Simulation summary

With HSE12, we obtain for SrGa3Al4 [P4/mmm] a DOS near EF (about ±0.2 eV) of 0.194 states/eV per atom. With r²SCAN, we obtain for MAX-phase GaNb2C (+1.6% (10-10) biaxial strain) a lowest ω_opt(Γ) (< 0 if imaginary) of 78.34 cm-1. Calculations on Cr2TaN [Cmmm] with MACE-MPA-0 (machine-learned potential) yield a bulk elastic modulus of 199 GPa. With GGA-PBEsol, we obtain for LaSrAsS [R3m] a mean atomic volume of 28 Å^3/atom. Calculations on CdPtSn2O6 [Cmmm] (-0.75% uniaxial strain along [001]) with HSE yield an E_strained − E_unstrained of 0.590 meV per atom and a σ (uniaxial, tension positive) of -1.993 GPa. With GGA-PBEsol, we obtain for SrMg2AsBi [P3m1] (at the lattice parameters of CaMg2AsBi) (remark: doubtful) a static dielectric constant of 16. Calculations on AlGa3SbP2N [Pmm2] with HSE yield a ΔHf of -0.4 eV/atom. With rev-vdW-DF2, we obtain for TaCu3S3Te [R3m] a hole effective mass (harmonic mean over directions) of 0.589 m_e. Calculations on Pd2VTa [P4mm] with WC yield a theoretical bandgap energy of 0.0 eV. Calculations on ZnCuZrHf [P4mm] with PET-OMat-S (machine-learned potential) yield a bulk elastic modulus of 112 GPa. With r²SCAN, we obtain for Ti2Ge [P-62m] a room-temperature resistivity of 36 μΩ-cm. With r²SCAN, we obtain for SnIn2S [I-42d] a calculated density of 5.078 g cm⁻³, a mean nearest-neighbor separation of 2.696 angstrom, a lattice parameter a of 6.236 angstrom, a lattice parameter c of 12.79 angstrom and a S-site bond length averaged over the 4 nearest neighbours of 2.667 angstrom. Calculations on L21 Ru2TiGe with PET-MAD-S 1.6 (machine-learned potential) yield a mean atomic volume of 14 Å^3/atom. Calculations on GaYSi2O7 [C2] with HSE06+BSE yield a refractive index at 589 nm including excitonic effects of 1.857. With MACE-MPA-0 (machine-learned potential), we obtain for Au4Pd6YCa [Immm] a bulk elastic modulus of 111 GPa. Calculations on ZnLa2Ge [Fm-3m] with HISS+SOC yield a theoretical bandgap energy of 0.0 eV. Calculations on zinc blende MgSe (at p = 1 GPa) with AM05 yield a mean atomic volume of 26 Å^3/atom. With r²SCAN, we obtain for AlPt2Mo [P4/mmm] a DOS near EF (about ±0.2 eV) of 0.737 states/eV per atom and an average electron speed at the Fermi level of 4.258 10⁵ m/s. Calculations on ZnMnY2C [P4/mmm] with GGA-PBEsol yield a DOS near EF (about ±0.4 eV) of 0.774 states/eV per atom, a spin polarization around the Fermi energy of -43.76 % and a maximum atom-resolved spin moment of 1.017 μ_B. Calculations on Cu2GeS2Se [Imm2] with MACE-MPA-0 (machine-learned potential) (remark: without LO-TO splitting) yield a highest optical phonon frequency at Γ of 328 cm-1. Calculations on CdAgNaGeSe4 [I-4] with GGA-PBEsol yield a stiffness matrix element C44 of 11.69 GPa, an ω_max(Γ) of the simulation cell of 269.8 cm-1, a ν (Hill average) of 0.392, a vL (polycrystal) of 3.276 km/s, an aggregate shear-wave velocity VS of 1.382 km/s and a θD from the mean sound velocity of 155.4 K. Calculations on NbTaSc6O2 [Fm-3m] with HSE yield a lowest ω_opt(Γ) (< 0 if imaginary) of -84.39 cm-1. Calculations on PbAgSeF [P4/nmm] (-0.5% (001) biaxial strain) with GGA-PBEsol yield a lowest ω_opt(Γ) (< 0 if imaginary) of 39.88 cm-1, a mean clamped-ion dielectric constant of 10.41 and an orientationally averaged refractive index in the long-wavelength limit of 3.227. Calculations on IrAuO2 [P6_3/mmc] with LDA (remark: without LO-TO splitting) yield a highest optical phonon frequency at Γ of 672 cm-1. Calculations on Cu4TaNb3O12 [C2] with GGA-PBEsol yield a Voigt–Reuss–Hill shear modulus of 24.28 GPa, a VRH-averaged elastic modulus E of 61.58 GPa, an ω_max(Γ) of the simulation cell of 881.8 cm-1, an excess enthalpy over a mechanical mixture of C2/m CuNbO3 and C2/m CuTaO3 of -1.436 meV per atom, a ν (Hill average) of 0.268 and a vL (polycrystal) of 3.751 km/s. With GGA-PBEsol, we obtain for Hf3ScN4 [Pm-3m] a lattice parameter a of 4.488 angstrom, a calculated density of 11.69 g cm⁻³ and a mean nearest-neighbor separation of 2.244 angstrom. With GGA-PBEsol, we obtain for Sn2PtSrSi [I4mm] a mean atomic volume of 23 Å^3/atom. With GGA-PBEsol, we obtain for AlAu5 [Cmmm] a DOS near EF (about ±0.2 eV) of 0.303 states/eV per atom. Calculations on Li3P [Pm-3n] with PET-OMAD-S+D3(BJ) (machine-learned potential) yield a mean atomic volume of 12 Å^3/atom. As measured, Li3P (P63/mmc) has a volume of 14.63 Å³/atom (167 K, diffraction). Calculations on La2CuAl7 [P4mm] with HSE (remark: doubtful: the average over energy may be far from the value at the Fermi level itself, and can even change the other way) yield a DOS near EF (about ±0.2 eV) of 0.309 states/eV per atom. With GGA-PBEsol, we obtain for SrLiSb [P4/nmm] a stiffness matrix element C33 of 47.91 GPa, a stiffness matrix element C44 of 26.33 GPa, a ν (Hill average) of 0.214, a vL (polycrystal) of 3.956 km/s, an aggregate shear-wave velocity VS of 2.386 km/s and a θD from the mean sound velocity of 262.2 K. Calculations on Rb2K2SrCa3Sb4 [Fmm2] with SG4 (remark: doubtful: it includes the strain energy of another functional's geometry) yield an excess enthalpy over a mechanical mixture of P4mm RbKCa2Sb2 and P4mm RbKSr2Sb2 of 3.877 meV per atom.